Computed values

* ordered Mg0.5Cd0.5Se in No. 115, in the MgCdS2 lattice: DFT (r2SCAN) (remark: without LO-TO splitting) highest-frequency Γ mode without LO–TO splitting 360 1/cm
* Y3Au2Ga in No. 123, -0.75% [100] uniaxial strain: DFT (r2SCAN) (remark: without LO-TO splitting) highest-frequency Γ mode without LO–TO splitting 170 1/cm
* Ga5PAs3Sb in No. 160, +2.25% [11-20] uniaxial strain: PET-OMat-S (machine-learned potential) (remark: without LO-TO splitting) highest-frequency Γ mode without LO–TO splitting 335 1/cm
* TaCu3 in Pm-3m, on the lattice of TaCo3: HSE12 (remark: without LO-TO splitting) highest-frequency Γ mode without LO–TO splitting 250 1/cm
* LiNi2P2 in I4/mmm, +4.5% biaxial strain in the (001) plane, other dimensions held: PET-OMat-S (machine-learned potential) (remark: without LO-TO splitting) highest-frequency Γ mode without LO–TO splitting 400 1/cm
* BaCa2SeO6 in No. 148, biaxially strained by +2% in the (0001) plane: PET-OMat-S (machine-learned potential) (remark: without LO-TO splitting) highest-frequency Γ mode without LO–TO splitting 609 1/cm
* Ge2Sn4Se5Te in No. 156: DFT (r2SCAN) (remark: without LO-TO splitting) highest-frequency Γ mode without LO–TO splitting 181 1/cm
* Y4Te3S4 in No. 12: DFT (r2SCAN) (remark: without LO-TO splitting) highest-frequency Γ mode without LO–TO splitting 320 1/cm
* ThNI in No. 129: r2SCAN+D3(BJ) (remark: without LO-TO splitting) highest-frequency Γ mode without LO–TO splitting 573 1/cm
* Ba2NaAuO4 in P4/mmm: SevenNet-l3i5 (machine-learned potential) (remark: without LO-TO splitting) highest-frequency Γ mode without LO–TO splitting 556 1/cm
* PdSe2 in No. 14, under biaxial strain of +2% in the (001) plane, other dimensions fixed: rVV10 (remark: without LO-TO splitting) highest-frequency Γ mode without LO–TO splitting 229 1/cm [experimental value: unstrained PdSe2 (orthorhombic puckered pentagonal layered, Pbca): highest zone-centre phonon = 271.5 cm⁻¹ (300 K, Raman)]
* ordered Si0.5Ge0.5O2 in No. 30: DFT (r2SCAN) (remark: without LO-TO splitting) highest-frequency Γ mode without LO–TO splitting 878 1/cm
* Na2GeMoN4 in No. 82: MACE-MPA-0 (machine-learned potential) (remark: without LO-TO splitting) highest-frequency Γ mode without LO–TO splitting 819 1/cm
* Hg4SSeTe2 in Amm2: Stillinger-Weber (force field) (remark: without LO-TO splitting) highest-frequency Γ mode without LO–TO splitting 324 1/cm
* SnHf2SiO8 in No. 71: DFT (r2SCAN) (remark: without LO-TO splitting) highest-frequency Γ mode without LO–TO splitting 835 1/cm
* orthorhombic YInO3: DFT (r2SCAN) (remark: without LO-TO splitting) highest-frequency Γ mode without LO–TO splitting 630 1/cm [experimental value: YInO3 (P63cm): highest zone-centre phonon = 611 cm⁻¹ (powder, 295 K, Raman)]
* YBi3O4Se2 in No. 38, biaxially strained by +1% in the (001) plane: DFT-PBEsol (remark: without LO-TO splitting) highest-frequency Γ mode without LO–TO splitting 510 1/cm
* CsRbZnS in F-43m: PET-OMat-S (machine-learned potential) (remark: without LO-TO splitting) highest-frequency Γ mode without LO–TO splitting 94 1/cm
* AsB3O6 in No. 5: DFT (r2SCAN) (remark: without LO-TO splitting) highest-frequency Γ mode without LO–TO splitting 1472 1/cm
* Ti4Pt4In2BiSb in No. 82, +3% [110] uniaxial strain: DFT-PBEsol (remark: without LO-TO splitting) highest-frequency Γ mode without LO–TO splitting 253 1/cm
* K2PbHfTe4 in No. 10, under 2 GPa pressure: PET-OMAD-S (machine-learned potential) (remark: without LO-TO splitting) highest-frequency Γ mode without LO–TO splitting 173 1/cm
* Cs4BeAs2 in No. 166: MACE-MPA-0 (machine-learned potential) (remark: without LO-TO splitting) highest-frequency Γ mode without LO–TO splitting 799 1/cm
* Ag7Sn in Fm-3m: DFT-PBEsol (remark: without LO-TO splitting) highest-frequency Γ mode without LO–TO splitting 172 1/cm
* KNbO3 in No. 38, biaxially strained by +1.2% in the (001) plane: DFT-PBEsol (remark: without LO-TO splitting) highest-frequency Γ mode without LO–TO splitting 560 1/cm [experimental value: unstrained KNbO3 (orthorhombic perovskite, Amm2): highest zone-centre phonon = 602 cm⁻¹ (ceramic, 300 K, Raman scattering)]
* Pd2AuZn3 in P4/mmm, at 5 GPa: HISS (remark: without LO-TO splitting) highest-frequency Γ mode without LO–TO splitting 214 1/cm
* CaLuZn in No. 107: SevenNet-l3i5 (machine-learned potential) (remark: without LO-TO splitting) highest-frequency Γ mode without LO–TO splitting 138 1/cm
* NbRuSi in P-6m2, +3% biaxial strain in the (10-10) plane: hybrid DFT (HSE06) (remark: without LO-TO splitting) highest-frequency Γ mode without LO–TO splitting 379 1/cm
* InAlPSb in No. 25: DFT (r2SCAN) (remark: without LO-TO splitting) highest-frequency Γ mode without LO–TO splitting 381 1/cm
* ScSbSe in No. 129, +1.5% [001] uniaxial strain: DFT (r2SCAN) (remark: without LO-TO splitting) highest-frequency Γ mode without LO–TO splitting 244 1/cm
* MgPd3Au2 in No. 164: PET-OMat-S (machine-learned potential) (remark: without LO-TO splitting) highest-frequency Γ mode without LO–TO splitting 227 1/cm
* HfTa3CN3 in P3m1: DFT-PBEsol (remark: without LO-TO splitting) highest-frequency Γ mode without LO–TO splitting 724 1/cm
* ZrPt2Cu in No. 139, in the TiPt2Cu lattice: DFT-PBEsol (remark: without LO-TO splitting) highest-frequency Γ mode without LO–TO splitting 252 1/cm